Simulation summary

FeCoPd4Ni5 [Cm, No. 8], +3% biaxial strain in the (001) plane by PBEsol -> V/N 12.5 A^3/atom
Fe5RhPt2 [I4/mmm, No. 139], -1% biaxial strain in the (001) plane by MACE-MPA-0 (machine-learned potential) -> V/N 13.4 A^3/atom
Sc3Ni [Cmcm], -3% biaxial strain in the (001) plane by MACE-MPA-0 (machine-learned potential) -> V/N 20.1 A^3/atom
Ge3Si4C3 [Cm], +1.5% biaxial strain in the (100) plane by HSE06 -> V/N 14.5 A^3/atom
TaCu5 [P-62m, No. 189], +1% uniaxial strain along [0001] by PBEsol -> V/N 12.6 A^3/atom
K2Li4SbAs [Pmm2, No. 25], +0.75% biaxial strain in the (001) plane by r2SCAN -> V/N 25.6 A^3/atom
Y3Pt2Ni3 [P-62m] by BEEF-vdW -> V/N 19.0 A^3/atom
C18H12ClN3O3 [P-1], at 8 GPa by LDA -> V/N 7.3 A^3/atom; vs experimental value: C18H12ClN3O3 (P-1) at ambient pressure: volume = 10.51 Å³/atom (293 K, diffraction)